In experiments on unstrained YIn3 (L1_2, Pm-3m), the band gap is 0 eV (a metal, no gap).
Task: estimate the r2SCAN result for AuCu3-type YIn3 (Pm-3m) (-4.5% biaxial strain in the (001) plane).
Answer: calculated band gap 0.00 eV

Task: estimate the HSE06@PBE result for alpha-potassium bifluoride (at 4 GPa).
Answer: calculated band gap 9.90 eV

Q: What does PBEsol give for NbCo$_{2}$Cu (#123)?
A: The calculated band gap is 0.00 eV.

Measurements on CdTe (F-43m) find a band gap of 1.44 eV (298 K).
Task: estimate the HSEsol result for zinc-blende cadmium telluride (#216).
Answer: calculated band gap 1.43 eV

As measured, unstrained GaN (wurtzite, P63mc) has a band gap of 3.4 eV (at Γ).
Task: estimate the PBEsol result for wurtzite gallium nitride (-3% uniaxial strain along [0001], other dimensions held).
Answer: calculated band gap 2.07 eV

Task: estimate the optB88-vdW result for CdHgTe2 (P-4m2).
Answer: calculated band gap 0.00 eV

Measurements on CaMg2N2 (P-3m1) find a band gap of 3.2 eV (trigonal P-3m1, powder, 300 K, diffuse reflectance).
Task: estimate the HSE06 result for CaMg2N2 (P-3m1).
Answer: calculated band gap 3.28 eV

Experimentally, GaAs (F-43m) has a band gap of 1.4 eV (zincblende).
Q: What does rVV10 give for cubic gallium arsenide?
A: The calculated band gap is 0.22 eV.

In experiments on BN (F-43m), the band gap is 6.4 eV (zincblende, 300 K, indirect).
Q: What does HSEsol give for zinc-blende boron nitride?
A: The calculated band gap is 5.70 eV.

Q: What does GW (G0W0@PBEsol) give for ordered In$_{0.5}$Al$_{0.5}$P$_{0.5}$As$_{0.5}$ (#156) (+1.5% biaxial strain in the (0001) plane)?
A: The calculated band gap is 1.75 eV.

In the lab, unstrained MgO (magnesia, Fm-3m) shows a band gap of 7.8 eV.
Task: estimate the r2SCAN+D3(BJ) result for MgO (Fm-3m) (-1.2% biaxial strain in the (001) plane).
Answer: calculated band gap 6.03 eV

Experimentally, unstrained ZrO2 (tetragonal, P42/nmc) has a band gap of 5.8 eV.
Q: What does GW (G0W0@PBE) give for ZrO2 (P42/nmc) (+1% biaxial strain in the (001) plane)?
A: The calculated band gap is 5.31 eV.

Task: estimate the GW (G0W0@PBEsol) result for antifluorite lithium selenide (#225) (+1.5% biaxial strain in the (001) plane).
Answer: calculated band gap 4.25 eV

Experimentally, Ca (phase not stated) has a band gap of 0 eV (metallic, no gap).
Task: estimate the PBE result for Ca (Im-3m).
Answer: calculated band gap 0.00 eV

Q: What does PBE give for L12 ScPt$_{3}$ (#221)?
A: The calculated band gap is 0.00 eV.

Q: What does LDA give for TiPd$_{2}$Al (#225) (on the lattice of ZrPd2Al)?
A: The calculated band gap is 0.00 eV.

Q: What does r2SCANh give for ordered In$_{0.75}$Ga$_{0.25}$Sb (#215)?
A: The calculated band gap is 0.60 eV.

As measured, Tl (P63/mmc) has a band gap of 0 eV (a metal, no gap).
Task: estimate the optB88-vdW result for Tl (P63/mmc).
Answer: calculated band gap 0.00 eV

Task: estimate the PBEsol result for lithium metaarsenate (#167).
Answer: calculated band gap 2.38 eV

Measurements on Rb2SnCl6 (Fm-3m) find an optical gap of 4.42 eV (powder, diffuse reflectance).
Q: What does GW (G0W0@PBE) give for vacancy-ordered double perovskite rubidium hexachlorostannate (#225)?
A: The calculated band gap is 5.08 eV.

Experimentally, CaF2 (Fm-3m) has a band gap of 12.0 eV (approximate value).
Task: estimate the r2SCAN+rVV10 result for CaF2 (Fm-3m).
Answer: calculated band gap 7.88 eV